- SnSi2Ge3 (P3m1), neutral Sn-on-Si antisite (site 2 of 2), 24-atom cell, from the pure elements: PBE (remark: doubtful: it includes the strain energy of another functional's geometry) E_f 0.39 eV
- boron subphosphide (B6P) (R-3m, no. 166), neutral P vacancy, 28-atom cell, P-rich: PBE+D3(BJ) (remark: doubtful: it includes the strain energy of another functional's geometry) E_f 6.81 eV
- palladium (Pd), neutral monovacancy, 27-atom cell, from the pure elements: LDA E_f 1.56 eV [measured: Pd (Fm-3m): vacancy formation energy 1.85 eV (by positron annihilation)]
- GeSi2N4 (Pm, no. 6), neutral N vacancy (site 8 of 8), 28-atom cell, from the pure elements: PET-OMat-S (machine-learned potential) E_f 3.02 eV